Computed values

BaSrSn2Se4 (#10), Bi_Sn center (site 1 of 2), 1 in every 8 substituted
functional: GGA-PBEsol
length of lattice vector a: 7.702 Å
unit cell dimension b: 4.387 Å
c-axis lattice parameter: 7.513 Å
average of the 6 shortest interatomic distances from the doping site: 3.073 Å
change in average atomic volume: 0.357 %

Hf3Zr2CN4 (I4/mmm), Bi substituting for Zr, 1 in 10
functional: r2SCAN meta-GGA
length of lattice vector a: 3.249 Å
c-axis lattice parameter: 23.00 Å
average of the 6 shortest interatomic distances from the doping site: 2.413 Å
change in average atomic volume: 1.482 %

Y3Se2S2 (C2/m)
functional: r2SCAN meta-GGA
length of lattice vector a: 13.04 Å
unit cell dimension b: 3.961 Å
c-axis lattice parameter: 7.015 Å
mass per unit volume: 4.544 g/cm3
mean nearest-neighbour distance: 2.785 Å
cell angle beta (conventional cell): 99.75 deg

gamma′-Ni3Al (Pm-3m), In substituting for Al, 25% In
functional: GGA-PBEsol
length of lattice vector a: 3.563 Å
average of the 12 shortest interatomic distances from the doping site: 2.568 Å
change in average atomic volume: 3.753 %

HfTa2WSi2 (#42)
functional: r2SCAN meta-GGA
length of lattice vector a: 5.057 Å
unit cell dimension b: 8.757 Å
c-axis lattice parameter: 8.734 Å

Ga6N3P2As (#21), S_P center, 1 in every 4 substituted
functional: r2SCAN meta-GGA
length of lattice vector a: 5.041 Å
unit cell dimension b: 14.87 Å
c-axis lattice parameter: 5.035 Å
average of the 4 shortest interatomic distances from the doping site: 2.399 Å
change in average atomic volume: 0.883 %

SrCu2O2 (#141), Zn_Cu center, 1 in every 12 substituted
functional: r2SCAN meta-GGA
length of lattice vector a: 5.473 Å
c-axis lattice parameter: 9.803 Å
average of the 2 shortest interatomic distances from the doping site: 1.962 Å
change in average atomic volume: 0.591 %

LiNbO2 (P63/mmc), In substituting for Nb, 1 in 8
functional: r2SCAN meta-GGA
length of lattice vector a: 2.929 Å
c-axis lattice parameter: 10.43 Å
average of the 6 shortest interatomic distances from the doping site: 2.200 Å
change in average atomic volume: 1.745 %

MgZrNb2O8 (#3), vanadium dopant on a Zr site, 1 in every 4 substituted
functional: r2SCAN meta-GGA
length of lattice vector a: 4.773 Å
unit cell dimension b: 5.682 Å
c-axis lattice parameter: 5.064 Å
average of the 6 shortest interatomic distances from the doping site: 1.954 Å
change in average atomic volume: -1.561 %

Cu2CdGeSSe3 (#1), Na_Cd center, 1 in every 5 substituted
functional: r2SCAN meta-GGA
length of lattice vector a: 5.747 Å
unit cell dimension b: 5.733 Å
c-axis lattice parameter: 6.725 Å
average of the 4 shortest interatomic distances from the doping site: 2.729 Å
change in average atomic volume: 0.231 %

cerium diphosphide (#14)
functional: GGA-PBEsol
length of lattice vector a: 4.004 Å
unit cell dimension b: 6.203 Å
c-axis lattice parameter: 9.888 Å
mass per unit volume: 5.719 g/cm3
mean nearest-neighbour distance: 2.432 Å
cell angle beta (conventional cell): 107.2 deg

Sc4AsS4 (#87), Ge_As center, 1 in every 4 substituted
functional: r2SCAN meta-GGA
length of lattice vector a: 8.366 Å
c-axis lattice parameter: 5.221 Å
average of the 4 shortest interatomic distances from the doping site: 2.626 Å
change in average atomic volume: 0.313 %

lead squarate (#141)
functional: HSE06 hybrid DFT
length of lattice vector a: 7.406 Å
c-axis lattice parameter: 10.36 Å
observed: a = 7.284, c = 10.325 Å (SrADC type, tetragonal, 300 K, X-ray diffraction)

Cd3Zn2S2Te3 (Imm2)
functional: HSE06 hybrid DFT
length of lattice vector a: 4.331 Å
unit cell dimension b: 4.332 Å
c-axis lattice parameter: 30.41 Å
mass per unit volume: 5.327 g/cm3
mean nearest-neighbour distance: 2.601 Å
smallest interatomic separation: 2.436 Å

CoPt3Ni4 (#123), Mn_Pt center (site 2 of 2), 16.7% Mn doping
functional: r2SCAN meta-GGA
length of lattice vector a: 2.652 Å
c-axis lattice parameter: 14.15 Å
average of the 12 shortest interatomic distances from the doping site: 2.630 Å
change in average atomic volume: -0.776 %

L12 FePd3 (Pm-3m), Mn substituting for Fe, 1 in 8
functional: GGA-PBEsol
length of lattice vector a: 3.829 Å
average of the 12 shortest interatomic distances from the doping site: 2.723 Å
change in average atomic volume: 0.267 %